We ran r2SCAN+D3 on wolframite indium niobate and found that its a-axis length is 4.849 Å, its unit cell dimension b is 5.777 Å, its c lattice constant is 5.141 Å and its crystallographic angle β is 91.01 degrees. In the lab, it shows a = 4.843, b = 5.771, c = 5.149 Å (powder X-ray diffraction at ambient conditions, on the paper's own axes).

When rhombohedral vanadium(III) oxide is calculated with HSEsol, the formation energy is -2.81 eV per atom. In experiments on it, the formation enthalpy is -1228 kJ/mol (298 K).

We ran r2SCAN+D4 on tetragonal LaAu2Ge2 (space group I4/mmm) and found that its formation energy is -0.65 eV per atom.

We ran LDA on delafossite LaCuO2 (space group R-3m) (remark: the highest of several in any direction) and found that its zone-center LO phonon frequency is 723 cm-1.

We ran rVV10 on tetragonal uranium tetraboride (space group P4/mbm) and found that its a-axis length is 7.061 Å and its c lattice constant is 3.986 Å. As measured, it has a = 7.08, c = 3.98 Å (D1e).

We ran RPBE on hauerite (MnS2) (space group Pa-3) and found that its polycrystalline shear modulus G is 31.8 GPa, its isotropic modulus of elasticity E is 78.5 GPa, its isotropic Poisson ratio ν is 0.233, its elastic stiffness coefficient c11 is 90.1 GPa, its elastic stiffness coefficient c12 is 28.5 GPa and its elastic stiffness coefficient c13 is 28.5 GPa.

We ran r2SCAN0 on orthoferrite TbFeO3 and found that its average volume per atom is 11.2 Å^3/atom. When it is measured, the volume is 11.39 Å³/atom (diffraction).

When hexagonal rhenium tetraboride (space group P6_3/mmc) is calculated with vdW-DF-cx, the formation energy is -0.20 eV per atom.

We ran vdW-DF3-opt2 on Al2W3O12 (space group Pbcn) and found that its a-axis length is 12.604 Å, its unit cell dimension b is 9.107 Å and its c lattice constant is 9.186 Å.

When tetragonal HfAu (space group P4/nmm) is calculated with r2SCANh, the a-axis length is 3.484 Å and the c lattice constant is 6.345 Å. As measured, it has a = 3.46 Å (TiCu type (B11)).

We ran PBEsol, Reuss's bound at 300 K, on the crystal relaxed again in that on cubic lead (space group Fm-3m) and found that its K0 is 43 GPa. In the lab, Pb (Fm-3m) shows a bulk modulus of 43 GPa (300 K).

We ran r2SCAN0 on spinel ZnGa2O4 (space group Fd-3m) (remark: the highest polar mode's) and found that its frequency of the q = 0 transverse optical mode is 582 cm-1.

We ran BEEF-vdW on monoclinic NaSmP2S6 (space group P2_1/c) and found that its formation energy is -0.96 eV per atom.

When rock-salt cerium monosulfide is calculated with r2SCANh, the formation energy is -2.49 eV per atom. Experimentally, it has a formation enthalpy of -459.4 kJ/mol, or -2.381 eV/atom (298 K).

We ran r2SCAN+D3 on K2Mo2O7 (space group P-1) (remark: of the electrons alone, at long wavelengths) and found that its n is 1.79 and its birefringence δ is 0.225.

When hexagonal close-packed magnesium is calculated with r2SCAN, the K0 is 40 GPa. Measurements on Mg (P63/mmc) find a bulk modulus of 35.6 GPa (isothermal).

We ran MS2 on filled skutterudite PrFe4P12 and found that its polycrystalline shear modulus G is 128 GPa, its isotropic modulus of elasticity E is 303 GPa, its isotropic Poisson ratio ν is 0.184, its elastic stiffness coefficient c11 is 342 GPa, its elastic stiffness coefficient c12 is 68.6 GPa and its elastic stiffness coefficient c13 is 68.6 GPa.

We ran PET-MAD (a learned potential that was trained on r2SCAN), at its own relaxed structure and not DFT's on rock-salt RbI (space group Fm-3m) and found that its average volume per atom is 50.5 Å^3/atom. Measurements on RbI (Fm-3m) find a volume of 49.21 Å³/atom (diffraction).

When monticellite (calcium magnesium orthosilicate) (space group Pnma) is calculated with vdW-DF3-opt2, the K0 is 107 GPa. As measured, CaMgSiO4 (Pnma) has a bulk modulus of 113 GPa (monticellite, 300 K).

When orthorhombic lithium manganese phosphate (space group Pnma) is calculated with PBE+D3 (remark: D3 may have made this false), the formation energy is -2.17 eV per atom.

When orthorhombic NaIn(TeO3)2 (space group Pbca) is calculated with HSE06, corrected for spin-orbit coupling, the theoretical minimum direct band gap is 4.35 eV.

When polydymite (trinickel tetrasulfide) is calculated with PBE, the a-axis length is 9.458 Å. In experiments on Ni3S4 (Fd-3m), a = 9.48 Å.

When D023 hafnium trialuminide (space group I4/mmm) is calculated with r2SCAN+rVV10, the average volume per atom is 16.8 Å^3/atom.

When brown phase BaNd2CuO5 is calculated with r2SCAN+rVV10 (remark: 4f moments left out), the net magnetic moment μ is 0.11 Bohr magnetons per atom.

When CuSiO3·H2O dioptase is calculated with BEEF-vdW, the formation energy is -1.50 eV per atom. In experiments on it, the formation enthalpy is -324.8 kcal/mol for CuSiO3(H2O), or -1.761 eV/atom (dioptase).

When HgCl (space group I4/mmm) is calculated with r2SCAN+D3, the highest Γ phonon frequency (with NAC) is 279 cm-1.

We ran r2SCAN on cubic sodium oxide (space group Fm-3m) and found that its average volume per atom is 13.7 Å^3/atom. Experimentally, it has a volume of 14.25 Å³/atom (diffraction).

We ran PBE+D3 on RbBi2 (space group Fd-3m) and found that its average volume per atom is 36.2 Å^3/atom.

When CePO4 (space group P21/c) is calculated with HSEsol, the Ce spin moment is 0.95 Bohr magnetons.

We ran HSE06+D3 on tetragonal yttrium lithium fluoride (remark: without LO-TO splitting) and found that its highest Γ-point phonon frequency is 481 cm-1. In the lab, LiYF4 (I41/a) shows a highest zone-centre phonon of 447 cm⁻¹ (Raman).

We ran r2SCAN0 on Li3BO3 (space group P21/c) and found that its formation energy is -2.46 eV per atom.

We ran r2SCAN+rVV10 on cubic KTO (space group Pm-3m) and found that its polycrystalline shear modulus G is 137 GPa, its isotropic modulus of elasticity E is 339 GPa, its isotropic Poisson ratio ν is 0.235, its elastic stiffness coefficient c11 is 474 GPa, its elastic stiffness coefficient c12 is 83.6 GPa and its elastic stiffness coefficient c13 is 83.6 GPa. When it is measured, the shear modulus is 124 GPa, the Young's modulus is 316 GPa, the Poisson's ratio is 0.27, the C11 is 434.4 GPa (cubic perovskite, single crystal, Brillouin scattering) and the C12 is 102.7 GPa (cubic perovskite, single crystal, Brillouin scattering).